Calculated properties

When Rb2NiPdCl6 (Fm-3m) is calculated with r²SCAN+rVV10, the calculated min. direct gap is 1.01 eV. Measurements on RuMo2Se4 (Chevrel phase, R-3) find a band gap of 1.3 eV. When the ruthenium molybdenum selenide RuMo₂Se₄ (P-1, #2) is calculated with r²SCAN, the calculated min. direct gap is 0.59 eV. We ran r²SCANh on the potassium calcium phosphide KCaP (F-43m, #216) and found that its calculated min. direct gap is 2.45 eV, its theoretical density is 1.98 g/cm^3 and its E_compound − E_competing phases is 186 meV/atom. We ran HSE on BaHgOSe (P6₃mc, #186) and found that its calculated min. direct gap is 1.47 eV. In experiments on Tl3VS4 (I-43m), the band gap is 1.76 eV (cubic, photoconductivity). When thallium vanadium sulfide (I-43m, #217) is calculated with HSE, the calculated min. direct gap is 2.73 eV. As measured, MgWO4 (P2/c) has a band gap of 4.06 eV (wolframite, monoclinic). We ran HSE on wolframite-type magnesium tungstate (P2/c, #13) and found that its calculated min. direct gap is 4.94 eV. We ran GGA-PBE on marcasite-type RuP2 (Pnnm) and found that its calculated min. direct gap is 0.95 eV. We ran HSE on anti-Ruddlesden-Popper Ba4Sb2O (I4/mmm) and found that its calculated min. direct gap is 1.19 eV. We ran HSE on aluminum monoselenide (R3m, #160) and found that its calculated min. direct gap is 2.94 eV. We ran HSE on the thallium vanadium oxide TlV₂O₅ (Cc, #9) and found that its calculated min. direct gap is 2.94 eV. When the sodium lead fluoride NaPbF₃ (R3c, #161) is calculated with HSE, the calculated min. direct gap is 5.78 eV. We ran r²SCAN+U on the iron vanadium oxide Fe₃V₃O₁₀ (P-1, #2) and found that its calculated min. direct gap is 0.33 eV.